First-principles data

r²SCAN run on Ca2Ge7O16 (P-4b2, No. 117) finished: volume per atom = 12.0 Å^3/atom [measured: volume = 11.92 Å³/atom (295 K, diffraction)]
r²SCAN run on VNaN2 (R32, No. 155) finished: volume per atom = 15.7 Å^3/atom
r²SCAN run on V4HfLu3O12 (Pm, No. 6) finished: volume per atom = 10.8 Å^3/atom
r²SCAN run on V2SiO4 (Pmma, No. 51) finished: volume per atom = 10.0 Å^3/atom
r²SCAN+rVV10 run on Ba2Cd2As2S (R-3m) finished: volume per atom = 28.8 Å^3/atom
r²SCANh run on Mg8MoSn7Sb15Te (P1) finished: volume per atom = 34.2 Å^3/atom
r²SCAN run on HgTa36Si17C18 (P-6m2, No. 187) finished: volume per atom = 13.8 Å^3/atom
r²SCAN run on praseodymium aluminate (PrAlO3) (I4/mcm, No. 140) finished: volume per atom = 10.7 Å^3/atom [measured: PrAlO3 (R-3c): volume = 10.78 Å³/atom (diffraction)]
r²SCAN run on Zr6Li3O2 (P-3m1, No. 164) finished: volume per atom = 18.8 Å^3/atom
r²SCAN run on Ni4ThSrGe2As2 (P4/mmm, No. 123) finished: volume per atom = 17.4 Å^3/atom
r²SCAN run on NiErGe3 (Cmmm, No. 65) finished: volume per atom = 17.5 Å^3/atom
r²SCAN run on Mg23Y6H (Fm-3m, No. 225) finished: volume per atom = 23.8 Å^3/atom
r²SCAN run on GaMo2B2 (I-4m2, No. 119) finished: volume per atom = 11.1 Å^3/atom
r²SCAN+rVV10 run on SnMgNaKSe4 (P2/c, No. 13) finished: volume per atom = 24.6 Å^3/atom
r²SCAN run on LaCo2Al2 (P4/nmm) finished: volume per atom = 16.9 Å^3/atom
r²SCAN+rVV10 run on Tl4Hf5O12 (P-3) finished: volume per atom = 15.7 Å^3/atom
r²SCAN run on CaPd2Si2 (I4/mmm) finished: volume per atom = 17.4 Å^3/atom
r²SCAN run on Cu2CoFe3 (Pmma, No. 51) finished: volume per atom = 11.6 Å^3/atom
r²SCAN run on Ti14Ge3N12 (P-6m2, No. 187) finished: volume per atom = 10.7 Å^3/atom
r²SCAN run on Re3TcC2 (P-6m2) finished: volume per atom = 11.5 Å^3/atom
r²SCAN run on lithium hexafluoroarsenate (LiAsF6) (R-3, No. 148) finished: volume per atom = 11.6 Å^3/atom
r²SCAN run on Hf8PdSb4Te8 (R-3m, No. 166) finished: volume per atom = 27.2 Å^3/atom
r²SCAN run on ZnBaH4 (Pnma, No. 62) finished: volume per atom = 13.9 Å^3/atom
HSE06 run on alpha-silver orthovanadate finished: volume per atom = 15.4 Å^3/atom [measured: volume = 14.55 Å³/atom (153 K, diffraction)]